Simulation summary

At the DFT-r2SCAN level, HfMnO6Sr2 in Fm-3m, cubic shows a largest atomic spin magnetic moment of 2.800 μ_B. According to WC, barium manganite (BaMnO3) in P63mc, hexagonal (+0.75% biaxial strain in the (0001) plane) has a largest atomic spin magnetic moment of 2.700 μ_B. Experiment gives unstrained BaMnO3 (P63/mmc) an ordered moment of 1.31 μB (for Mn, 1.7 K, neutron powder diffraction). According to LAK, vanadium monoxide (VO) in I4/mmm, tetragonal (+5.4% shear strain between [110] and [001]) has a largest atomic spin magnetic moment of 2.540 μ_B, an E(ε) − E(0) of 3.558 meV/atom and a stress in shear of 2.195 GPa. According to PBE+U, Sr2CoAu2O6 in I4/mmm has a largest atomic spin magnetic moment of 2.390 μ_B. According to DFT-PBE, Ni21Ga2B6 in Fm-3m has a largest atomic spin magnetic moment of 0.000 μ_B. According to DFT-r2SCAN, BaCr2F8 in I422 has a largest atomic spin magnetic moment of 2.900 μ_B. At the DFT-r2SCAN level, EuSe4V in I41/amd, tetragonal shows a largest atomic spin magnetic moment of 6.277 μ_B. According to DFT-HSE06, gadolinium vanadate (GdVO4) in I41/amd, tetragonal has a largest atomic spin magnetic moment of 6.846 μ_B. At the PBE+U level, BaCo2Ge2O8 in P1, triclinic shows a largest atomic spin magnetic moment of 3.040 μ_B. According to DFT-r2SCAN, Al3FeO8Sr2 in P21, monoclinic has a largest atomic spin magnetic moment of 4.020 μ_B. At the DFT-HSE06 level, GdLiSe2 in R-3m, rhombohedral shows a largest atomic spin magnetic moment of 7.003 μ_B. According to PBE+U, spinel CoCr2O4 in Fd-3m (-2.4% biaxial strain in the (001) plane) has a largest atomic spin magnetic moment of 2.951 μ_B. At the DFT-PBE level, a 2D sheet of Br4CdCo (+1% biaxial strain in its plane) shows a largest atomic spin magnetic moment of 2.492 μ_B, an E(ε) − E(0) of 1.150 meV/atom and a mean in-plane stress (σ_xx + σ_yy)/2 (negative in compression) of 0.406 N/m. At the DFT-PBEsol level, CdO3V in Cmcm, orthorhombic (started as Cmcm) shows a largest atomic spin magnetic moment of 0.965 μ_B. At the DFT-r2SCAN level, CaO8Si2V2 in P-3c1, trigonal shows a largest atomic spin magnetic moment of 1.830 μ_B. According to PBE+U, orthorhombic CrVO4 in Cmcm (-0.5% uniaxial strain along [001]) has a largest atomic spin magnetic moment of 2.819 μ_B. Experimentally, unstrained CrVO4 (CrVO4 type, Cmcm) has an ordered moment of 2.1 μB (for Cr, neutron diffraction). At the PBE+U level, Li2TiMn3O8 in Cmc21 shows a largest atomic spin magnetic moment of 3.830 μ_B. At the DFT-PBEsol level, Co4NbW in F-43m, cubic (+1.5% uniaxial strain along [001]) (remark: doubtful) shows a largest atomic spin magnetic moment of 0.212 μ_B. At the PBE+U level, CdCr3Ni8O16 in P-4m2 shows a largest atomic spin magnetic moment of 2.240 μ_B. According to rev-vdW-DF2+U, MnSb2Sr in I-4m2, tetragonal (at 8 GPa) has a largest atomic spin magnetic moment of 4.252 μ_B. As measured, MnSb2Sr (orthorhombic Pnma) at ambient pressure has an ordered moment of 4 μB (single crystal, for Mn, 80 K, single-crystal neutron diffraction). According to DFT-PBEsol, manganese thiochromite (MnCr2S4) in C2/m, monoclinic (-1.2% uniaxial strain along [010]) has a largest atomic spin magnetic moment of 3.431 μ_B, an E(ε) − E(0) of 1.019 meV/atom and a uniaxial normal stress (compression negative) of -0.954 GPa. In experiments on unstrained MnCr2S4 (Fd-3m), the ordered moment is 4.7 μB (powder, for Mn, 4.2 K, neutron diffraction). According to PBE+U, CrO5Sc2 in Cmc21, orthorhombic has a largest atomic spin magnetic moment of 2.140 μ_B. According to HSE03, Ag2CdCl6Mn in R3, rhombohedral has a largest atomic spin magnetic moment of 4.541 μ_B. According to PBE+U, BMnO3 in C2/c, monoclinic has a largest atomic spin magnetic moment of 3.960 μ_B. At the DFT-PBE level, CsNdO6Ti2 in P4/mmm, tetragonal shows a largest atomic spin magnetic moment of 2.849 μ_B. At the DFT-r2SCAN level, AgRu in P4/mmm, tetragonal (remark: doubtful) shows a largest atomic spin magnetic moment of 1.512 μ_B. According to HSEsol, MoReTe4 in P-6m2, hexagonal (at 3 GPa) has a largest atomic spin magnetic moment of 0.915 μ_B. According to LAK, double perovskite Ba2MoNiO6 has a largest atomic spin magnetic moment of 1.722 μ_B. As measured, Ba2MoNiO6 (Fm-3m) has an ordered moment of 2.04 μB (for Ni, by neutron diffraction, on a powder). At the PW91 level, Cr3GeNa3O8 in P2/m, monoclinic shows a largest atomic spin magnetic moment of 2.663 μ_B. According to DFT-PBE, BrMnS2Sb in C2/m, monoclinic (spins alternating (001) planes) has a largest atomic spin magnetic moment of 4.143 μ_B. At the DFT-PBEsol level, EuO4SrV in I4mm, tetragonal (+2% uniaxial strain along [100]) shows a largest atomic spin magnetic moment of 6.416 μ_B, an E(ε) − E(0) of 3.427 meV/atom and a uniaxial normal stress (compression negative) of 4.376 GPa. At the DFT-r2SCAN level, stannite copper iron tin sulfide shows a largest atomic spin magnetic moment of 3.334 μ_B.